Computed values

Task: estimate the DFT-PBE result for BaSrTi2O6 (R3m) (-2.4% biaxial strain in the (0001) plane).
Answer: volume 12.4 Å³/atom

Task: estimate the DFT-PBE result for hcp Ru (P63/mmc) (+3% biaxial strain in the (10-10) plane, other dimensions held).
Answer: lowest optical phonon at the zone centre (negative if imaginary) 165.0 cm⁻¹

Task: estimate the DFT-PBEsol result for monoclinic Ge₃Si₃C (Cm).
Answer: shortest distance from Si to its first shell of neighbours 1.919 Å and longest distance from Si to its first shell of neighbours 2.428 Å

Task: estimate the PET-OMat-S+D3(BJ) (machine-learned potential) result for rhombohedral ScSbSTe₂ (R3m) (remark: without LO-TO splitting).
Answer: top optical phonon 262 cm-1

In the lab, SnO2 (P42/mnm) shows a volume of 11.92 Å³/atom (diffraction).
Task: estimate the DFT (LDA) result for trigonal tin dioxide (P3₁21).
Answer: volume 14.3 Å³/atom

Q: What does DFT-r2SCAN give for cubic indium monoselenide (F-43m)?
A: The density of states within about 0.2 eV of the Fermi level is 0.582 states/eV per atom and the mean Fermi velocity is 4.891 10⁵ m/s.

In experiments on CaSb2O6 (P-31m), the volume is 13.27 Å³/atom (294 K, diffraction).
Task: estimate the MACE-MPA-0 (machine-learned potential) result for rosiaite-type calcium metaantimonate.
Answer: volume 13.9 Å³/atom

Q: What does PET-OMat-S+D3(BJ) (machine-learned potential) give for tetragonal ZnSnO₂ (P4mm) (at p = 2 GPa) (remark: without LO-TO splitting)?
A: The top optical phonon is 527 cm-1.